With r2SCAN+rVV10, we obtain for CdCl2 [R-3m] a computed band gap of 4.06 eV. In experiments on it, the band gap is 6.4 eV (single crystal, near-normal-incidence reflectance).

Calculations on In2S2Te [I4/mmm] with PBE+D3(BJ) yield an enthalpy of formation of -0.19 eV per atom.